DFT results

- CaPd$_{2}$As$_{2}$(100) surface in I4/mmm, No. 139, 8.6 Å thick film: DFT (r2SCAN) (remark: doubtful) density of states within about 0.2 eV of the Fermi level 0.410 states/eV per atom
- tetragonal MoGe$_{2}$(110) surface, 9.4 Å thick film: DFT (PBE) density of states within about 0.2 eV of the Fermi level 0.663 states/eV per atom
- Sr$_{2}$HfZrO$_{6}$ in P4/mmm, No. 123: DFT (PBEsol) density 6.447 g/cm³, mean distance to the nearest neighbour 2.223 Å, lattice constant a 5.819 Å, lattice constant c 4.114 Å, mean distance from Sr to its 12 nearest neighbours 2.910 Å
- ScTaPd6 in P4/mmm, Zr substituting for Sc, 1 in 4: DFT (PBEsol) lattice constant a 3.923 Å, lattice constant c 7.879 Å, mean distance from the doped site to its 12 nearest neighbours 2.800 Å, change in volume per atom 0.351 %
- PdNiSi2 in Pmn21: DFT (PBE) density of states within about 0.2 eV of the Fermi level 0.290 states/eV per atom
- TaNbO$_{5}$ in Pm, No. 6, neutral tantalum self-interstitial ($\mathrm{Ta_{i}}$), 28-atom simulation cell, with respect to the elemental phases: DFT (PBE) (remark: doubtful: it includes the strain energy of another functional's geometry) formation energy 1.80 eV
- MgCuSn(110) surface in F-43m, No. 216, 8.7 Å thick film: DFT (PBEsol) (remark: doubtful) density of states within about 0.2 eV of the Fermi level 0.551 states/eV per atom
- GeBiSbTe4 in R3m, neutral Bi vacancy, 28-atom cell: rev-vdW-DF2 calculated widest gap near the Fermi level 0.569 eV, calculated gap between filled and empty levels 0.000 eV [experimental value: undoped GeBiSbTe4 (trigonal, R-3m): band gap 0.2 eV]
- AlZn$_{3}$ in P6$_{3}$/mmc, No. 194: DFT (PBEsol) density 6.277 g/cm³, mean distance to the nearest neighbour 2.695 Å, lattice constant a 5.412 Å, lattice constant c 4.655 Å, mean distance from Al to its 12 nearest neighbours 2.757 Å, mean distance from Zn to its 12 nearest neighbours 2.754 Å
- ordered GaSe$_{0.5}$S$_{0.5}$ in P6$_{3}$mc, No. 186: HSE06@PBE calculated smallest direct gap 2.127 eV
- In$_{3}$Ga$_{5}$Al$_{2}$Sb$_{10}$ in Pm, No. 6: DFT (r2SCAN) energy of mixing from Ga4AlSb5 and In4AlSb5 in the Cm structure 8.252 meV/atom
- Li$_{12}$Cl$_{9}$I$_{2}$Br in C2/m, No. 12: LAK (remark: doubtful: it includes the strain energy of another functional's geometry) energy of mixing from Li4Cl3Br and Li4Cl3I in the R-3m structure 0.901 meV/atom
- HfZr$_{2}$N$_{3}$ in P-3m1, No. 164, fluorine substituting for nitrogen (FN) (next to 6 Zr), 16.7% F-doped: DFT (PBEsol) density of states within about 0.4 eV of the Fermi level 0.392 states/eV per atom
- SrCd$_{2}$PSb in P3m1, No. 156, neutral phosphorus vacancy (VP), calculated in a cell of 30 atoms: DFT (PBEsol) mean outward shift of the defect site's first shell of neighbours -0.159 Å, largest shift of a host atom 0.911 Å
- InAlPAs(11-20) surface in P3m1, No. 156, 4.1 Å thick film: HSE06@PBE calculated smallest direct gap 2.759 eV
- Li$_{2}$Sr$_{2}$CTe(100) surface in Pmn2$_{1}$, No. 31, 6.2 Å thick film: PBE+D3(BJ) ionization potential 1.98 eV
- BaTaO$_{3}$ in Pm-3m, No. 221, calcium substituting for barium (CaBa), 1 out of 8: DFT (PBEsol) (remark: doubtful) density of states within about 0.4 eV of the Fermi level 0.258 states/eV per atom
- ordered ZnSe$_{0.5}$S$_{0.5}$ in Cm, No. 8: Stillinger-Weber (force field) volume 21.5 Å³ per atom
- NaSi$_{2}$N$_{3}$ in Cm, No. 8, neutral nitrogen vacancy (VN) (5-fold site), calculated in a cell of 36 atoms: DFT (r2SCAN) mean outward shift of the defect site's first shell of neighbours 0.037 Å, largest shift of a host atom 0.127 Å
- LaYB$_{4}$C$_{4}$ in P4/m, No. 83, neutral yttrium vacancy (VY), 40-atom simulation cell, with respect to the elemental phases: PET-OMAD-S (machine-learned potential) formation energy 3.77 eV
- TiTa$_{2}$VO$_{8}$ in P2/m, No. 10: DFT (PBE) net magnetic moment 0.23 μB per atom
- ordered Ta$_{0.25}$Nb$_{0.75}$C in Pm-3m, No. 221, neutral niobium vacancy (VNb), 32-atom simulation cell, with respect to the elemental phases: DFT (PBEsol) formation energy 5.05 eV
- 12R-PbI$_{2}$, atomically thin sheet, 3L: DFT (LDA) ionization potential 6.40 eV
- HP3-SiS$_{2}$: DFT (PBE) volume 23.1 Å³ per atom [experimental value: volume 21.34 Å³/atom (diffraction)]
- ordered Hf$_{0.5}$Zr$_{0.5}$Al$_{3}$(100) surface in I4mm, No. 107, 6.0 Å thick film: DFT (PBE) (remark: doubtful: it includes the strain energy of another functional's geometry) surface energy 1.73 J/m²
- NaLiTaNbO$_{6}$ in R3, No. 146: DFT (r2SCAN) bulk modulus 88 GPa
- NaLiSb2Se4 in Cm, (010) surface, 14.3 Å film: DFT (LDA) calculated band gap 0.35 eV
- Li2SeO4 in Cmcm: DFT (r2SCAN) formation energy -1.55 eV per atom [experimental value: Li2SeO4 (R-3): formation enthalpy -1127.7 kJ/mol (single crystal, 298.15 K, solution calorimetry)]
- ScSbSe$_{2}$Te in R3m, No. 160: rev-vdW-DF2 formation energy -0.94 eV per atom
- AlN: r2SCAN+D4 calculated widest gap near the Fermi level 4.880 eV, calculated gap between filled and empty levels 4.880 eV [experimental value: band gap 6.02 eV (wurtzite, 298 K)]
- ordered Sc$_{0.5}$Al$_{0.5}$N in P3m1, No. 156, neutral scandium-on-aluminum antisite (ScAl), calculated in a cell of 36 atoms: DFT (PBEsol) mean outward shift of the defect site's first shell of neighbours 0.132 Å, largest shift of a host atom 0.177 Å
- Li$_{3}$PS$_{2}$Se$_{2}$(100) surface in P-42$_{1}$m, No. 113, 9.2 Å thick film: DFT (r2SCAN) (remark: doubtful: it includes the strain energy of another functional's geometry) surface energy 0.28 J/m²